Calculated properties

| formula | space group | system | theory | remark | calculated Eg [eV] | experimental value |
|---|---|---|---|---|---|---|
| LaPd₂Ge₂ | I4/mmm, No. 139 | +3% uniaxial strain along [100], other dimensions held | DFT-PBEsol | - | 0.0 | unstrained LaPd2Ge2 (I4/mmm): band gap 0 eV (a metal, no gap) |
| cubic Ag₂O | Pn3̄m, No. 224 | - | DFT (LDA) | - | 0.0 | band gap 1.4 eV (direct, approximate) |
| MgZn₄CdO₆ | P3m1, No. 156 | +1.6% biaxial strain in the (0001) plane | DFT-PBE | - | 0.5 | - |
| HfTi3O8 | C2/m | +1.2% shear strain between [001] and [010] | DFT-HSE06 | - | 3.4 | - |
| ZrCr₂N₃ | I4/mmm, No. 139 | - | PW91 | not the ground state | 0.0 | - |
| Na₃TaNb₂O₉ | Amm2, No. 38 | - | PBE0@PBE | - | 4.7 | - |
| Sb₂Ti₂O₇ | Fd3̄m, No. 227 | - | DFT-PBEsol | - | 1.9 | - |
| K₂AuScCl₆ | Fm3̄m, No. 225 | - | LAK | - | 2.5 | - |
| Ti3C2Si | P63/mmc | +3% biaxial strain in the (0001) plane | DFT-PBE | - | 0.0 | unstrained Ti3C2Si (P63/mmc): band gap 0 eV (a metal, no gap) |
| C₃Si₅ | P3m1, No. 156 | - | DFT-PBE | - | 0.0 | - |
| SrAgSBr | P4/nmm, No. 129 | - | HSE06@PBE | - | 1.9 | - |
| InAlO3 | Cm | - | PBE0@PBE | - | 4.1 | - |
| WMoS₄ | - | 2D form, +0.75% uniaxial strain along a shortest lattice vector | DFT-PBEsol | - | 1.8 | - |
| Si₈C₇Ge | Pm, No. 6 | +2.4% uniaxial strain along [001] | LAK | - | 0.0 | - |
| BaHfSn₂O₇ | Imma, No. 74 | on the lattice of BaHfTi2O7 | DFT-r2SCAN | - | 3.4 | - |
| ZrSi₄C₅ | I4̄, No. 82 | - | GLLB-SC | - | 3.2 | - |
| SnSi3O8 | P2/m | -0.75% uniaxial strain along [001] | DFT-r2SCAN | - | 4.0 | - |
| BAl₂AsSb₂ | P3m1, No. 156 | - | GW (G₀W₀@PBE) | - | 0.6 | - |
| Ge5Sn | P2/m | +1.2% biaxial strain in the (001) plane | DFT-PBEsol | - | 0.0 | - |
| Sc₆AlInN₈ | P2/m, No. 10 | -1% uniaxial strain along [010] | DFT-PBE | - | 0.6 | - |
| WTeMoO₉ | P3̄m1, No. 164 | P-3m1 order with 0% unlike pairs | optB86b-vdW | - | 1.2 | - |
| InNO₄ | P3₂21, No. 154 | -3% uniaxial strain along [11-20] | HSE06@PBE | - | 3.4 | - |
| Li4PCl | R-3m | -1.5% biaxial strain in the (0001) plane | HSE06@PBE | - | 1.5 | - |
| Ta₂O₅ | Cmmm, No. 65 | +1.6% biaxial strain in the (001) plane, other dimensions held | HSE06@PBE | - | 4.0 | unstrained Ta2O5 (phase not stated): band gap 3.85 eV (crystalline) |